Computed values

- InAl$_{4}$GaN$_{6}$ (space group #156): PBE mean electron effective mass 0.37 electron masses
- CdBi2 (space group I4122): PBE (remark: doubtful) density of states within about 0.2 eV of the Fermi level 0.123 states/eV per atom
- MgB$_{2}$H$_{8}$ (space group #102), +0.5% (100) biaxial strain: LDA mean electron effective mass 0.52 electron masses
- GaAlO3 (space group R3c): SevenNet-l3i5 (machine-learned potential) energy relative to the R-3 order 2.663 meV/atom
- HfZrVO$_{6}$ (space group #156): r2SCAN+rVV10 net magnetic moment 0.11 μB per atom
- CuMnSb (space group #119), under uniaxial strain of +2% in the [001] direction, other dimensions fixed: PBE density of states within about 0.4 eV of the Fermi level 0.386 states/eV per atom, largest spin moment on one atom 3.775 μB [lab value: unstrained CuMnSb (F-43m): ordered moment = 3.8 μB (single crystal, for Mn, single-crystal neutron diffraction at low temperature)]
- Na$_{2}$LiGa$_{3}$S$_{3}$Se$_{3}$ (space group #159): PBE hole mass (harmonic mean over directions) 0.478 m_e, energy relative to the P31m order with 67% unlike pairs -1.010 meV/atom
- MgGeZn$_{2}$O$_{4}$ (space group #156): PBE formation energy -1.54 eV per atom
- Sc$_{2}$RuBiO$_{6}$ (space group #146): optB88-vdW net magnetic moment 0.10 μB per atom
- Al2SnWO8 (space group Cm): PBE (remark: doubtful) mean electron effective mass 2.17 electron masses
- YScTa$_{2}$Ga$_{4}$As$_{4}$ (space group #21), +2% [100] uniaxial strain: MACE-MPA-0 (machine-learned potential) energy relative to the unstrained cell 2.796 meV/atom, uniaxial stress, positive in tension 2.407 GPa
- ReSTe (space group #187): LDA density of states within about 0.2 eV of the Fermi level 0.855 states/eV per atom, largest spin moment on one atom 0.000 μB
- As4 Na4 Nb1 Sb1 (space group I222): PBE (remark: doubtful) lowest optical phonon at the zone centre (negative if imaginary) 10.10 cm⁻¹
- orthorhombic FeSe (space group #67), -0.75% (001) biaxial strain: rVV10 density of states within about 0.4 eV of the Fermi level 0.663 states/eV per atom, largest spin moment on one atom 1.773 μB, energy relative to the unstrained cell 0.527 meV/atom, mean in-plane stress, positive in tension -0.494 GPa
- MgO, +3% (111) biaxial strain: LAK volume 9.7 Å³ per atom [lab value: unstrained MgO (Fm-3m): volume = 9.34 Å³/atom (diffraction)]
- AgPd$_{6}$AuSn$_{4}$ (space group #164), at 3 gigapascals: r²SCAN (remark: doubtful) density of states within about 0.4 eV of the Fermi level 0.310 states/eV per atom
- Li2Ag2VO4 (space group Amm2): PBE+U volume 14.7 Å³ per atom
- wurtzite ZnS (space group P63mc), started as wurtzite: r²SCAN (remark: doubtful: it includes the strain energy of another functional's geometry) energy relative to the R3m structure 0.70 meV/atom
- InGaAlSb$_{3}$ (space group #156), under uniaxial strain of +3.6% in the [11$\bar{2}$0] direction, other dimensions fixed: PBEsol (remark: without LO-TO splitting) highest zone-center phonon frequency 302 cm⁻¹
- PX-phase PbTiO$_{3}$, -0.75% (001) biaxial strain: PET-MAD-S 1.6 (machine-learned potential) energy relative to the unstrained cell 0.508 meV/atom, mean in-plane stress, positive in tension -0.752 GPa
- rocksalt NbC, +0.8% (001) biaxial strain: PBE (remark: without LO-TO splitting) highest zone-center phonon frequency 526 cm⁻¹ [lab value: unstrained NbC (Fm-3m): zone-centre TO phonon = 17 THz (zone-centre optical mode, TO and LO not distinguished)]
- NiO (space group Pmn21), on the lattice of SnO: rVV10 net magnetic moment 0.09 μB per atom
- PtNiAl$_{3}$ (space group #156), at 16 gigapascals: PBEsol volume 13.5 Å³ per atom
- YScGaN$_{3}$ (space group #156): r2SCAN+D3(BJ) elastic Debye temperature 569.6 K
- LaScAl$_{2}$O$_{6}$ (space group #123): PBE volume 10.4 Å³ per atom
- PtNi3Ge4 (space group Pm), +3% biaxial strain in the (001) plane: PBE volume 14.9 Å³ per atom
- GeSi$_{2}$ (space group #8), +1.5% [001] uniaxial strain: PBE volume 21.7 Å³ per atom
- BiI3 (space group P-3): PBE+D3(BJ) volume 45.3 Å³ per atom [lab value: volume = 41.94 Å³/atom (diffraction)]
- AgCrS$_{2}$ (space group #160), FM spin arrangement: PBE largest spin moment on one atom 3.151 μB [lab value: AgCrS2 (R3m): ordered moment = 2.66 μB (for Cr, 1.5 K, neutron powder diffraction)]
- fluorite-type LuH$_{2}$: r²SCAN (remark: without LO-TO splitting) highest zone-center phonon frequency 1226 cm⁻¹ [lab value: highest zone-centre phonon = 1200 cm⁻¹ (powder, Raman spectroscopy)]
- hexagonal YAlO$_{3}$ (space group #194): r²SCAN computed smallest direct gap 4.705 eV
- GaAl2B3N6 (space group P-6m2): LDA hole mass (harmonic mean over directions) 0.540 m_e